Simulation summary

Calculations on SmPd4Au4 [I4/mmm] with DFT (r2SCAN) (remark: 4f moments left out) yield a net magnetic moment of 0.00 μB per atom.
Calculations on cubic Ag₄CdSn [F4̄3m] with DFT (r2SCAN) yield a bulk modulus of 80 GPa.
Calculations on Ruddlesden-Popper Ba2ZrO4 [I4/mmm] with r2SCAN+rVV10 yield a bulk modulus of 121 GPa.
Calculations on monoclinic Ge₅S₆ [C2/m] with r2SCAN+D4 with independent particles and HSE06's gap yield a spread of the onset of absorption between polarisations of 1.24 eV, a limiting solar efficiency of a film 500 nm thick of 29.5 %, an electronic permittivity by independent particles of 6.69 and an absorption coefficient at 589 nm of 10.45 per μm.
Calculations on rhombohedral Bi₂(CO₃)₃ [R3m] with r2SCAN+rVV10 yield a net magnetic moment of 0.00 μB per atom.
Calculations on MgAl2O4 [Imma] with r2SCANh yield a calculated band gap of 6.64 eV.
Calculations on hexagonal YNiSb [P6₃mc] (temperature: 300) with Boltzmann equation in PET-MAD, on a structure that the potential relaxed and DFT didn't yield a mean lattice thermal conductivity at 300 K by the Boltzmann equation in a learned potential of 3.43 W/(m K), a lattice thermal conductivity in its best direction at 300 K by the Boltzmann equation in a learned potential of 3.57 W/(m K), a lattice thermal conductivity in its worst direction at 300 K by the Boltzmann equation in a learned potential of 3.16 W/(m K), a ratio of the best direction's lattice thermal conductivity to the worst's at 300 K by the Boltzmann equation in a learned potential of 1.13, a mean lattice thermal conductivity with one isotope of each element at 300 K by the Boltzmann equation in a learned potential of 3.50 W/(m K) and a mean width of the phonons, as a share of their frequency, at 300 K by the Boltzmann equation in a learned potential of 1.02 %. In the lab, YNiSb (F-43m) shows a thermal conductivity of 2.3 W/(m K) (300 K, lattice part).
With DFT (r2SCAN), we obtain for Sm2Au9Al3 [C2/c] a density of 13.53 g/cm³, an energy above competing phases of -36 meV/atom and a states at Fermi level of 0.40 per eV per atom.
Calculations on cubic Li₃NbO₄ [I4̄3m] with r2SCAN+rVV10 yield a bulk modulus of 108 GPa.
Calculations on monoclinic Mn₂TiO₆ [C2/m] with r2SCAN, with HSE06's ε∞ yield a static dielectric constant of 36.7.
With r2SCAN+U, we obtain for rhombohedral RbTi₂V₃O₁₂ [R3̄c] a density of 3.16 g/cm³.
Calculations on In4Sb3 [R-3m] (start: r²SCAN) with G₀W₀@r2SCAN yield a lifetime of electrons at 2 eV by G0W0 of 11.5 fs, an inelastic mean free path of electrons at 2 eV by G0W0 of 9.3 nm, a lifetime of holes at 2 eV by G0W0 of 4.6 fs, an inelastic mean free path of holes at 2 eV by G0W0 of 3.8 nm and an inelastic mean free path of electrons at 5 eV by G0W0 of 2.9 nm.